Within a Pourbaix diagram (r²SCAN, with tabulated energies of ions and oxides), tetragonal Th₆GeSi₂ in I4/mcm (pH: 7) is found to have a driving force to decompose in water at pH 7 and 1.23 V of 10.11 eV per atom, a share of its atoms other than O and H that dissolve or leave as gas at pH 7 and 1.23 V of 33 % and a volume of the solids with oxygen that it turns into at pH 7 and 1.23 V, over its own of 1.1.
Sr2CoO4 in Ama2 (pH: 7) was studied in a Pourbaix diagram (r²SCAN+U, with tabulated energies of ions and oxides), where its driving force to decompose in water at pH 7 and 1.23 V equals 0.54 eV per atom, its share of its atoms other than O and H that dissolve or leave as gas at pH 7 and 1.23 V equals 67 % and its volume of the solids with oxygen that it turns into at pH 7 and 1.23 V, over its own equals 0.3.
Sr5Cr4O9 in Amm2 (pH: 7) was studied in a Pourbaix diagram (r²SCAN+U, with tabulated energies of ions and oxides), where its driving force to decompose in water at pH 7 and 1.23 V equals 1.14 eV per atom, its share of its atoms other than O and H that dissolve or leave as gas at pH 7 and 1.23 V equals 100 % and its volume of the solids with oxygen that it turns into at pH 7 and 1.23 V, over its own equals 0.0.
Within a Pourbaix diagram (r²SCAN, with tabulated energies of ions and oxides), hexagonal NiCN₂ in P6₃/mmc (pH: 7) is found to have a driving force to decompose in water at pH 7 and 1.23 V of 2.32 eV per atom, a share of its atoms other than O and H that dissolve or leave as gas at pH 7 and 1.23 V of 100 % and a volume of the solids with oxygen that it turns into at pH 7 and 1.23 V, over its own of 0.0.